- o-Ni4B3: revTPSS a-axis length 11.801 Å, b-axis lattice constant 2.972 Å, c lattice constant 6.491 Å [observed: a = 11.954, b = 2.982, c = 6.568 Å (diffraction, on the paper's own axes)]
- LiMgVO4 (Cmcm): DFT-PBEsol a-axis length 5.616 Å, b-axis lattice constant 8.573 Å, c lattice constant 6.226 Å [observed: a = 5.628, b = 8.612, c = 6.238 Å (293 K, diffraction, on the paper's own axes)]
- monoclinic CsSbSe2 (P21/c, no. 14): DFT-PBE a-axis length 8.046 Å, b-axis lattice constant 10.271 Å, c lattice constant 7.584 Å, beta 102.52 °
- SrFe2As2 (I4/mmm): B3LYP a-axis length 4.050 Å, c lattice constant 13.172 Å [observed: a = 3.92, c = 12.4 Å (tetragonal, 300 K)]
- cubic rhodium triantimonide (RhSb3) (Im-3, no. 204): revPBE a-axis length 9.421 Å [observed: a = 9.232 Å (skutterudite, 298 K)]
- ilmenite iron(II) titanate: optB88-vdW a-axis length 5.069 Å, c lattice constant 13.999 Å [observed: a = 5.08, c = 14.08 Å (ilmenite)]
- orthorhombic Cs2Ba3(P2O7)2 (P212121, no. 19): B3LYP a-axis length 9.087 Å, b-axis lattice constant 9.914 Å, c lattice constant 18.978 Å [observed: a = 9.017, b = 9.606, c = 18.689 Å (296 K, diffraction, on the paper's own axes)]
- NaTl-type lithium aluminide: PBE0 a-axis length 6.326 Å [observed: a = 6.37 Å (δ, cubic)]
- P2Se5 (P21/c): RPBE (remark: it relaxed far from the starting structure) a-axis length 8.129 Å, b-axis lattice constant 26.357 Å, c lattice constant 7.591 Å, beta 115.94 °
- A15 V3Ir (Pm-3n, no. 223): DFT-HSE06 a-axis length 4.730 Å [observed: a = 4.79 Å (A15)]
- Ca3Ga3TaSi2O14 (P321): DFT-PBE a-axis length 8.210 Å, c lattice constant 5.023 Å [observed: a = 8.098, c = 4.977 Å (single crystal, 100 K, single-crystal X-ray diffraction)]
- zinc-blende mercury telluride: HSEsol a-axis length 6.477 Å [observed: a = 6.429 Å (sphalerite, 298 K)]
- tetragonal lanthanum copper oxytelluride (LaCuOTe) (P4/nmm, no. 129): r²SCAN0 a-axis length 4.175 Å, c lattice constant 9.404 Å [observed: a = 4.178 Å (single crystal, 153 K, single-crystal X-ray diffraction)]
- B2 HfRh: DFT-HSE06 a-axis length 3.244 Å [observed: a = 3.227 Å (CsCl type, X-ray diffraction)]
- O3-LCO: HSE06+D3 a-axis length 2.774 Å, c lattice constant 13.759 Å [observed: a = 2.816, c = 14.08 Å (powder X-ray diffraction)]
- cubic cobalt(II) oxide (Fm-3m, no. 225): BEEF-vdW a-axis length 4.285 Å [observed: a = 4.28 Å (rock salt)]